Calculated properties

| formula | symmetry | system | method | remark | highest Γ-point phonon frequency [1/cm] | lab value |
|---|---|---|---|---|---|---|
| Zr8Ni3Ge | P422 | on the lattice of Zr8Si3Ge | PET-OMat-S (machine-learned potential) | without LO-TO splitting | 213 | - |
| chalcopyrite ZnSiP2 | - | at 5 GPa | DFT-r2SCAN | without LO-TO splitting | 519 | ZnSiP2 (I-42d) at ambient pressure: highest zone-centre phonon = 494 cm⁻¹ (optical phonon spectroscopy) |
| Mg3HgTe4 | P-43m | at 6 GPa | DFT-r2SCAN | without LO-TO splitting | 310 | - |
| kotulskite (PdTe) | P6_3/mmc | -2.25% uniaxial strain along [0001], other dimensions held | DFT-r2SCAN | without LO-TO splitting | 190 | - |
| Ca4Nb2O9 | P6_3/m | - | DFT-r2SCAN | without LO-TO splitting | 811 | - |
| tetragonal VIr | - | - | MACE-MPA-0 (machine-learned potential) | without LO-TO splitting | 218 | - |
| Sr2LaTaO6 | R-3 | - | DFT-r2SCAN | without LO-TO splitting | 777 | - |
| CaMnF6 | R-3m | on the lattice of SrMnF6 | DFT-HSE06 | without LO-TO splitting | 620 | - |